DFT results

According to PET-OMat-S (machine-learned potential), the Li-Ta-Ir-In compound LiTaIrIn in #216 has a polycrystalline shear modulus in the Voigt-Reuss-Hill approximation of 73.60 GPa, a VRH Young's modulus of 192.3 GPa, an elastic constant C11 of 228.3 GPa, an elastic constant C12 of 133.8 GPa, an elastic constant C44 of 99.10 GPa and a Voigt-Reuss-Hill Poisson ratio ν_VRH of 0.306.
At the HSE06+D3 level, H2P2ZrO6 in #164 (remark: doubtful: two programs disagree under rVV10) shows a lattice parameter c of 5.517 Å. In the lab, it shows a = 5.418, c = 5.579 Å (diffraction).
According to PBEsol+D3, RbPbTlBr6 (rubidium lead thallium bromide) in #149 (remark: doubtful: it relaxed to a cell whose proportions differ from the given one's by over 8%) has a heat of formation of -1.34 eV per atom.
According to EAM (force field), the Mo-Pd compound MoPd3 in #166 (+2.25% shear strain between [1-100] and [11-20]) has a strain energy per atom of 1.009 meV atom⁻¹ and a shearing stress of 0.932 GPa.